First-principles data

Experimentally, TiMg2O4 (alloy, Fd-3m) has a highest zone-centre phonon of 728 cm⁻¹ (Raman spectroscopy). When normal spinel TiMg2O4 is calculated with GGA-PBEsol (remark: without LO-TO splitting), the highest-frequency Γ mode without LO–TO splitting is 766 cm⁻¹.

Experiment gives SrGaSiH (P3m1) a volume of 19.00 Å³/atom (diffraction). We ran SOGGA on SrGaSiH [P3m1] and found that its V/N is 18 Å^3/atom.